Simulation summary

* In4Te2SeS, two-dimensional crystal: LDA lattice constant a 4.050 Å, lattice constant b 6.966 Å, mean distance to the nearest neighbour 2.617 Å, height between the outermost atoms 5.683 Å
* LaYAlGaO6 [R3]: GGA-PBE (remark: doubtful) hole mass (harmonic mean over directions) 1.714 m_e
* tetragonal NaMnVF6 (sodium manganese vanadium fluoride) [P42nm], +0.5% biaxial strain in the (001) plane: LDA net magnetic moment 0.78 μB/atom
* ZrSnSe2Te2, sheet: GGA-PBE work function 5.36 eV
* Sb [Pm-3m], started as P21/m: PET-MAD-S 1.6 (machine-learned potential) bulk modulus 53 GPa; vs lab value: Sb (trigonal, R-3m): bulk modulus 42 GPa
* cuprite Cu2O, -3% uniaxial strain along [111]: rigid-ion Morse (force field) volume 12.9 Å³/atom; vs lab value: unstrained Cu2O (Pn-3m): volume 12.96 Å³/atom (diffraction)
* cubic BAs: r²SCAN bulk modulus 142 GPa; vs lab value: bulk modulus 142 GPa (cubic, single crystal)
* W2Mo2Se3Te5 [P3m1], -0.8% biaxial strain in the (0001) plane: LDA computed band gap 0.35 eV
* hexagonal MoP (molybdenum phosphide) [P-6m2]: revTPSS density of states within about 0.2 eV of the Fermi level 0.379 states/eV per atom, mean Fermi velocity 6.382 10⁵ m/s
* tetragonal BaCaZr2O6 (barium calcium zirconium oxide) [P4/mmm], on the lattice of SrCaZr2O6: GGA-PBEsol mean electron effective mass 0.47 m_e
* hexagonal Hf-Li-Ga compound HfLiGa [P-6m2]: GGA-PBE density of states within about 0.4 eV of the Fermi level 0.586 states/eV per atom
* cubic CaZrO3 [Pm-3m]: PET-OMat-S (machine-learned potential) volume 14.2 Å³/atom; vs lab value: volume 12.99 Å³/atom (diffraction)